Formula & Space group & Functional & V/N [Å^3/atom] & observed \\
\hline
A15 Nb3Al & - & r2SCAN & 17.4 & - \\
monoclinic Se4TeO & C2, #5 & LDA & 23.6 & - \\
orthorhombic Gd-Sn compound GdSn2 & Cmcm, #63 & r2SCAN & 26.8 & - \\
orthorhombic Ca-Nb-Ir-Pt compound CaNb2IrPt & Fmm2, #42 & HSE06 & 20.8 & - \\
Hf3Nb3B4 & Amm2 & HISS & 13.5 & - \\
orthorhombic Nb2WGe6 (niobium tungsten germanide) & C222, #21 & r2SCAN & 15.8 & - \\
BaPdGe3 & I4mm & PBEsol & 21.1 & - \\
orthorhombic ZrHf2S (zirconium hafnium sulfide) & Cmcm, #63 & PBEsol & 18.4 & - \\
tetragonal Fe-Pd-Pt compound Fe6PdPt & P4/mmm, #123 & PBEsol & 12.4 & - \\
SmFeO3 & Pnma & r2SCAN & 11.7 & volume = 11.63 Å³/atom (diffraction) \\
tetragonal ordered Zr0.5Ti0.5O2 & I-4m2, #119 & rigid-ion Morse (force field) & 12.9 & - \\
orthorhombic Rb2MgClBr3 & Immm, #71 & HSE06 & 33.0 & - \\